Calculated properties

DFT-r2SCAN gives Mo3TaHf2 [Cmm2, no. 35] a cell volume per atom of 17.8 Å3/atom.

DFT-r2SCAN predicts that Au2In2Sb [P-3m1] (-4.5% uniaxial strain along [11-20], other dimensions held) (remark: without LO-TO splitting) has a highest optical phonon frequency at Γ of 153 cm-1.

PET-OMAD-S (machine-learned potential) gives SnBa3S4 [Pmm2, no. 25] an incompressibility of 42 GPa.

DFT-HSE06 gives CrZr2N [R-3m, no. 166] a cell volume per atom of 17.0 Å3/atom.

vdW-DF3-opt2 predicts that PdMoNb [P4/nmm, no. 129] (remark: doubtful: it includes the strain energy of another functional's geometry) has an enthalpy of formation of -0.20 eV per atom.

DFT (LDA) predicts that Nb2AgLiO6 [R3, no. 146] has a cell volume per atom of 11.2 Å3/atom.

DFT-r2SCAN predicts that NiRuCoAl [Pmmm, no. 47] (remark: doubtful; without LO-TO splitting) has a highest optical phonon frequency at Γ of 396 cm-1.

DFT-HSE06 predicts that Zn3Se2Te [Imm2, no. 44] (-1.5% (001) biaxial strain) has a theoretical lowest direct band-gap energy E_dir of 2.056 eV.

r2SCAN+D3(BJ) gives NbOClBr2 [C2, no. 5] a cell volume per atom of 25.3 Å3/atom.

DFT-PBEsol gives GaZr6Ge [P-6m2, no. 187] a lowest zone-center optical phonon frequency (negative if imaginary) of 61.10 cm-1.

As measured, Cu3Pt (Pm-3m) has a formation enthalpy of -43.19 kJ/mol (powder, direct synthesis calorimetry). r2SCAN+D3(BJ)-ATM+SOC predicts that Cu3Pt [Cmmm, no. 65] has an enthalpy of formation of -0.11 eV per atom.

DFT-r2SCAN gives ordered BeS0.5Se0.5 [P-4m2, no. 115] (uniaxially strained by -1.6% along [110]) a mean strain normal to the load axis of 0.469 %.

DFT-HSE06 predicts that Ta2ZrC [Cmmm, no. 65] (remark: without LO-TO splitting) has a highest optical phonon frequency at Γ of 759 cm-1.

DFT-HSE06 predicts that Sc4NS3 [Cmmm] (on the lattice of Sc4BS3) has a theoretical Eg of 0.00 eV.

DFT-r2SCAN gives InGaPSb [P21/m] a lowest zone-center optical phonon frequency (negative if imaginary) of 27.54 cm-1.

AM05 predicts that Ag2SiS3 [Cc, no. 9] (uniaxially strained by -1% along [010]) has a cell volume per atom of 20.9 Å3/atom.

DFT-r2SCAN gives CuSr2Ge [R3m, no. 160] an enthalpy of formation of -0.42 eV per atom.

DFT-r2SCAN gives CsH2I [Pmmn, no. 59] (+1.6% (001) biaxial strain) a longest Cs–X distance (X = first-shell neighbor) of 4.162 Å and a strain perpendicular to the (001) plane of -1.209 %.

DFT (LDA) gives BiAsO4 [I41/a, no. 88] (-0.5% (110) biaxial strain) a strain energy of 0.406 meV per atom and a mean biaxial stress (tension positive) of -1.026 GPa.

DFT-r2SCAN gives LiPdZr4 [P4/mmm, no. 123] a density of states within about 0.2 eV of the Fermi energy of 0.515 states/eV per atom.

DFT-HSE06 predicts that RuNb2Ta [F-43m, no. 216] (fixed TaV2Ru cell) has a theoretical Eg of 0.00 eV.

PBEsol+D3 predicts that CuCaP [P63/mmc, no. 194] has a density of states within about 0.2 eV of the Fermi energy of 0.150 states/eV per atom.

optB88-vdW gives W2MnSe4Te2 [P3m1] (remark: not the ground state) a theoretical Eg of 0.00 eV.

PET-OMat-S (machine-learned potential) gives SnAuLa [P63mc, no. 186] (-1% (0001) biaxial strain) a strain energy of 2.209 meV per atom and a mean biaxial stress (tension positive) of -1.343 GPa.